First-principles data

DFT-r2SCAN predicts that Mg5HfRh6 (Cmmm) has a ΔEf of -0.7 eV atom⁻¹.
DFT-r2SCAN predicts that NpO5Pu (C2/c, monoclinic) has a ΔEf of -3.2 eV atom⁻¹.
DFT-r2SCAN predicts that O6PbRb2U (Fm-3m, cubic) has a ΔEf of -2.3 eV atom⁻¹.
r2SCAN+rVV10 predicts that ordered Ba0.5Sr0.5S (P63/mmc, hexagonal) has a ΔEf of -2.4 eV atom⁻¹.
DFT-r2SCAN gives Be17Os3 (Im-3, cubic) a ΔEf of -0.3 eV atom⁻¹.
r2SCAN+rVV10 predicts that C2H10Br2N4OS2 (P2/c, monoclinic) has a ΔEf of -0.4 eV atom⁻¹.
DFT-r2SCAN predicts that Al3La4Zn (R-3m, rhombohedral) has a ΔEf of -0.4 eV atom⁻¹.
r2SCAN+U gives Fr2RaU2O7 (I4/mmm) a ΔEf of -3.1 eV atom⁻¹.
In the lab, BiF3 (Pnma) shows a formation enthalpy of -2.331 eV/atom (solution calorimetry). DFT-r2SCAN gives orthorhombic BiF3 a ΔEf of -2.6 eV atom⁻¹.
DFT-r2SCAN gives AgCuSc (P4/mmm, tetragonal) a ΔEf of -0.2 eV atom⁻¹.
r2SCAN+rVV10 predicts that C14H17N3O5 (P-1, triclinic) has a ΔEf of -0.3 eV atom⁻¹.
DFT-r2SCAN predicts that As2ScZr (R-3m, rhombohedral) has a ΔEf of -1.5 eV atom⁻¹.